{"compound": "HfSiC2", "space_group": "Cm, #8", "system": "keeping the TiSiC2 lattice", "method": "PBEsol", "remark": "doubtful", "density of states within about 0.4 eV of the Fermi energy [states/eV per atom]": 0.064}
{"compound": "Hf3W3C5", "space_group": "Cm", "system": "+1% biaxial strain in the (001) plane", "method": "r2SCAN", "density of states within about 0.4 eV of the Fermi energy [states/eV per atom]": 0.352, "E(ε) − E(0) [meV per atom]": 3.547, "average in-plane stress (tensile positive) [GPa]": 4.716}
{"compound": "HFeS2", "space_group": "Cmcm, #63", "method": "PBEsol", "remark": "doubtful", "density of states within about 0.4 eV of the Fermi energy [states/eV per atom]": 0.657}
{"compound": "Li-Sn compound Li7Sn2", "space_group": "Cmmm, #65", "system": "+0.5% [010] uniaxial strain", "method": "PBEsol", "density of states within about 0.4 eV of the Fermi energy [states/eV per atom]": 0.168, "E(ε) − E(0) [meV per atom]": 0.017, "tension-positive uniaxial stress [GPa]": 0.303}
{"compound": "ordered Ta0.5Nb0.5C", "space_group": "P-6, #174", "system": "-0.8% equibiaxial strain in (0001)", "method": "LAK", "density of states within about 0.4 eV of the Fermi energy [states/eV per atom]": 0.429}
{"compound": "MnB2", "space_group": "P6/mmm", "system": "-3% biaxial strain in the (0001) plane", "measured": "unstrained MnB2 (P6/mmm): ordered moment 2.6 μB (for Mn, 77 K)", "method": "PBEsol", "density of states within about 0.4 eV of the Fermi energy [states/eV per atom]": 0.280, "max. atomic spin moment m_s [μB]": 2.017, "E(ε) − E(0) [meV per atom]": 26.83, "average in-plane stress (tensile positive) [GPa]": -19.69}
{"compound": "titanium tantalum niobium nitride (TiTaNbN3)", "space_group": "Pmm2, #25", "method": "PBEsol", "density of states within about 0.4 eV of the Fermi energy [states/eV per atom]": 0.432}
{"compound": "ordered Cd0.5Mg0.5Te", "space_group": "P4/mmm, #123", "method": "TPSS", "remark": "doubtful", "density of states within about 0.4 eV of the Fermi energy [states/eV per atom]": 0.186}
{"compound": "BiInH6", "space_group": "I4/mmm", "method": "r2SCAN", "density of states within about 0.4 eV of the Fermi energy [states/eV per atom]": 0.103}
{"compound": "ordered Si3.5Ge0.5C3", "space_group": "Cm, #8", "system": "P = 8 GPa", "method": "GFN1-xTB (tight binding)", "density of states within about 0.4 eV of the Fermi energy [states/eV per atom]": 0.141}
{"compound": "Ti2CoNiSi2", "space_group": "Amm2", "system": "-3% biaxial strain in the (010) plane", "method": "PBEsol", "density of states within about 0.4 eV of the Fermi energy [states/eV per atom]": 0.713, "E(ε) − E(0) [meV per atom]": 26.44, "average in-plane stress (tensile positive) [GPa]": -11.48}
{"compound": "hafnium iron germanide (HfFe6Ge6)", "space_group": "P6/mmm, #191", "measured": "ordered moment 1.9 μB (for Fe, powder neutron diffraction at low temperature)", "method": "LDA", "density of states within about 0.4 eV of the Fermi energy [states/eV per atom]": 1.017, "spin polarisation in the vicinity of the Fermi level [%]": -37.26, "max. atomic spin moment m_s [μB]": 1.369}
{"compound": "ordered WGe0.5Si1.5", "space_group": "Cmmm, #65", "system": "-1% [100] uniaxial strain", "method": "PBEsol", "density of states within about 0.4 eV of the Fermi energy [states/eV per atom]": 0.165, "E(ε) − E(0) [meV per atom]": 1.549, "tension-positive uniaxial stress [GPa]": -3.741}
{"compound": "Co6ZrSiGe5", "space_group": "P6mm, #183", "system": "-3% equibiaxial strain in (0001)", "method": "PBEsol", "remark": "doubtful: the average over energy may be far from the value at the Fermi level itself, and can even change the other way", "density of states within about 0.4 eV of the Fermi energy [states/eV per atom]": 0.689}
{"compound": "Nb6SiC2N3", "space_group": "Amm2, #38", "method": "PBE", "density of states within about 0.4 eV of the Fermi energy [states/eV per atom]": 0.522}
{"compound": "hafnium zirconium vanadium nitride (HfZr4V2N7)", "space_group": "Cm, #8", "system": "-1% equibiaxial strain in (001)", "method": "PBEsol", "density of states within about 0.4 eV of the Fermi energy [states/eV per atom]": 0.405, "E(ε) − E(0) [meV per atom]": 4.006, "average in-plane stress (tensile positive) [GPa]": -5.838}
{"compound": "ordered TiSi0.75Ge0.25", "space_group": "Cmmm, #65", "method": "PBEsol", "density of states within about 0.4 eV of the Fermi energy [states/eV per atom]": 0.633}
{"compound": "hafnium niobium oxide (Hf3NbO8)", "space_group": "Amm2, #38", "system": "uniaxial strain ∥ [010]: -3%, transverse dimensions constant", "method": "PBEsol", "remark": "doubtful: the average over energy may be far from the value at the Fermi level itself, and can even change the other way", "density of states within about 0.4 eV of the Fermi energy [states/eV per atom]": 0.315}
{"compound": "tantalum tungsten sulfide (TaWS4)", "space_group": "P-3m1, #164", "system": "+2.4% biaxial strain parallel to (0001), zero out-of-plane strain", "method": "PBE", "remark": "doubtful", "density of states within about 0.4 eV of the Fermi energy [states/eV per atom]": 0.325}
{"compound": "ordered As2Se0.5S0.5", "space_group": "Pc, #7", "method": "r2SCAN", "density of states within about 0.4 eV of the Fermi energy [states/eV per atom]": 0.309}
{"compound": "ordered W0.5Mo0.5N", "space_group": "P-3m1, #164", "method": "r2SCAN", "remark": "doubtful: the cells may differ in a second way, such as a distortion that only some of them made, so their differences needn't come from the stated change", "density of states within about 0.4 eV of the Fermi energy [states/eV per atom]": 0.429}
{"compound": "TaNb3Si2C6", "space_group": "P3m1", "method": "r2SCAN", "density of states within about 0.4 eV of the Fermi energy [states/eV per atom]": 0.341}
{"compound": "CuNi2O3", "space_group": "I4/mmm", "method": "PBE", "density of states within about 0.4 eV of the Fermi energy [states/eV per atom]": 0.581, "spin polarisation in the vicinity of the Fermi level [%]": 15.15, "max. atomic spin moment m_s [μB]": 1.369, "total energy with respect to the Cmmm-ordered phase [meV per atom]": -21.03}
{"compound": "AlB7As8", "space_group": "Imm2, #44", "method": "SCAN", "remark": "doubtful", "density of states within about 0.4 eV of the Fermi energy [states/eV per atom]": 0.047}